First-principles data

vdW-DF-cx gives Zr₄CuHg(101) in P4/mmm (6.2 Å thick layer) an electronic DOS in a window of about ±0.2 eV centered on the Fermi energy of 1.399 states/eV per atom.

SevenNet-l3i5 (machine-learned potential) gives TiTaAl₄(010) in Amm2 (7.7 Å thick layer) an E_surf of 1.68 J m⁻².

r2SCAN+D3(BJ) predicts that ordered W₀.₅Mo₀.₅SSe in P3m1 has a calculated width of the largest electronic gap close to E_F of 0.710 eV and a calculated energy gap between occupied and unoccupied states of 0.710 eV. In the lab, W0.5Mo0.5SSe (alloy, P63/mmc) shows an optical gap of 1.74 eV (nanostructure, UV-Vis absorbance).

HSE03 gives In3As2Sb in P3m1 a calculated energy gap of 0.00 eV.